First-principles data

Formula, Space group, experiment, Theory, Average volume per atom [Å³ per atom]
tetragonal KCuO, "I4/mmm, No. 139", volume 19.82 Å³/atom (diffraction), r²SCAN+U, 19.5